DFT results

Al7Sb9 (R3m) by r2SCAN+rVV10 => calculated least direct gap 0.35 eV
monoclinic neodymium dititanate (P2<sub>1</sub>, monoclinic) by HSE06 hybrid DFT (remark: 4f levels left out) => calculated least direct gap 4.55 eV
rhombohedral LuMgGaO<sub>4</sub> (R3m, rhombohedral) by r2SCAN meta-GGA => calculated least direct gap 3.38 eV
orthorhombic Cs<sub>4</sub>ZnSnBi<sub>2</sub>Te<sub>2</sub> (Pccm, orthorhombic) by HSE06 hybrid DFT => calculated least direct gap 1.19 eV, calculated band gap with spin-orbit coupling 0.84 eV, density 4.88 g/cm³, energy above competing phases 12 meV/atom
monoclinic CaMo<sub>2</sub>O<sub>7</sub> (P2<sub>1</sub>, monoclinic) by HSE06 hybrid DFT => calculated least direct gap 5.29 eV, calculated band gap with spin-orbit coupling 5.28 eV, density 3.00 g/cm³, energy above competing phases 47 meV/atom
monoclinic AlLaBa₃GeO₈ (Pc) by HSE06 hybrid DFT => calculated least direct gap 5.66 eV, calculated band gap with spin-orbit coupling 5.56 eV
Mg2CdZnTe4 (Cm) by HSE06 hybrid DFT => calculated least direct gap 2.25 eV, calculated band gap with spin-orbit coupling 1.98 eV
Ca3BeAl6O13 (R3m) by r2SCAN meta-GGA => calculated least direct gap 4.47 eV
orthorhombic In<sub>2</sub>SnO<sub>5</sub> (Cmcm, orthorhombic) by HSE06 hybrid DFT => calculated least direct gap 3.09 eV, density 6.32 g/cm³
monoclinic Ag<sub>2</sub>HgSiTe<sub>4</sub> (Pc, monoclinic) by HSE06 hybrid DFT => calculated least direct gap 1.15 eV
chalcopyrite BeSnAs<sub>2</sub> by HSE06 hybrid DFT => calculated least direct gap 1.53 eV, density 5.22 g/cm³, energy above competing phases -63 meV/atom
tetragonal MgGa<sub>2</sub>Te<sub>2</sub> (I4<sub>1</sub>/amd, tetragonal) by HSE06 hybrid DFT => calculated least direct gap 0.34 eV, calculated band gap with spin-orbit coupling 0.29 eV
cubic ZnTeSe<sub>2</sub> (I-43m, cubic) by HSE06 hybrid DFT => calculated least direct gap 1.41 eV
triclinic SbNOF₆ (P1̄, no. 2) by HSE06 hybrid DFT => calculated least direct gap 5.32 eV
cubic germanium telluride (P2<sub>1</sub>3, cubic) by r2SCAN+rVV10 => calculated least direct gap 0.86 eV
cubic BaHg<sub>3</sub>Ti<sub>4</sub>O<sub>12</sub> (Im-3, cubic) by r2SCANh => calculated least direct gap 2.79 eV, calculated band gap with spin-orbit coupling 2.71 eV, density 8.05 g/cm³, energy above competing phases 78 meV/atom
orthorhombic BaMg<sub>2</sub>Bi<sub>2</sub> (Pnma, orthorhombic) by HSE06 hybrid DFT => calculated least direct gap 0.98 eV
Be5CN2 (I-4m2) by HSE06 hybrid DFT => calculated least direct gap 3.55 eV, density 2.61 g/cm³, energy above competing phases 111 meV/atom
trigonal Y<sub>3</sub>AgCuAuTe<sub>6</sub> (P3, trigonal) by r2SCAN meta-GGA => calculated least direct gap 1.23 eV
AgInTeSe (I212121) by r2SCAN+D4 => calculated least direct gap 0.49 eV
orthorhombic Cs<sub>4</sub>Mg<sub>3</sub>Br<sub>4</sub>Cl<sub>6</sub> (Cmce, orthorhombic) by HSE06 hybrid DFT => calculated least direct gap 5.62 eV, calculated band gap with spin-orbit coupling 5.51 eV
Pb2Te7O16 (C2) by HSE06 hybrid DFT => calculated least direct gap 3.87 eV, calculated band gap with spin-orbit coupling 3.80 eV, density 5.41 g/cm³, energy above competing phases 61 meV/atom
tetragonal Sr<sub>2</sub>RhVO<sub>6</sub> (I4/m, tetragonal) by r2SCAN+U => calculated least direct gap 0.53 eV
Ba2GaTaO6 (Fm-3m) by HSE06 hybrid DFT => calculated least direct gap 5.58 eV, calculated band gap with spin-orbit coupling 5.48 eV, density 7.91 g/cm³, energy above competing phases 6 meV/atom
Ge3O4(AsO4) (P-4) by r2SCAN meta-GGA => calculated least direct gap 0.71 eV
cubic Be<sub>3</sub>MoN<sub>4</sub> (P-43m, cubic) by HSE06 hybrid DFT => calculated least direct gap 3.79 eV, calculated band gap with spin-orbit coupling 3.77 eV
hexagonal potassium hydride (P6<sub>3</sub>/mmc, hexagonal) by HSE06 hybrid DFT => calculated least direct gap 4.42 eV
triclinic Mg<sub>2</sub>Zn<sub>2</sub>Si<sub>3</sub>As<sub>6</sub>S (P1, triclinic) by r2SCANh => calculated least direct gap 2.63 eV, calculated band gap with spin-orbit coupling 2.33 eV, density 3.98 g/cm³, energy above competing phases 36 meV/atom
rhombohedral Na<sub>4</sub>ZnP<sub>2</sub> (R-3m, rhombohedral) by r2SCAN meta-GGA => calculated least direct gap 1.49 eV
tetragonal SrCu<sub>2</sub>O<sub>4</sub> (I4<sub>1</sub>/a, tetragonal) by r2SCANh => calculated least direct gap 1.94 eV, calculated band gap with spin-orbit coupling 1.94 eV, density 5.57 g/cm³, energy above competing phases -39 meV/atom
orthorhombic rhodium phosphate (Cmcm, orthorhombic) by HSE06 hybrid DFT => calculated least direct gap 2.61 eV, calculated band gap with spin-orbit coupling 2.55 eV
zinc-blende boron nitride by HSEsol => calculated least direct gap 10.65 eV, density 3.58 g/cm³, energy above competing phases -1281 meV/atom; vs lab value: density 3.48 g/cm³ (cubic, theoretical full density); BN (hexagonal (h-BN), P63/mmc): smallest direct gap 6.4 eV (film, 300 K, photocurrent spectroscopy)